Computed values

Crystal  Symmetry  Functional  Result  measured
RuMnCoSi  F-43m  r2SCAN  magnetic moment 1.01 μB/atom  RuMnCoSi (alloy, Fm-3m): saturation moment per atom = 0.98 μB (3 K, vibrating sample magnetometry)
HfSi3C4  P3m1, no. 156  mBJ  theoretical smallest direct gap 1.578 eV  -
Ag2CdGeSe4  Aem2, no. 39  PBE+D3(BJ)  volume 26.4 Å³/atom  -
GeSiO4  Cc  PBEsol  volume 15.1 Å³/atom  -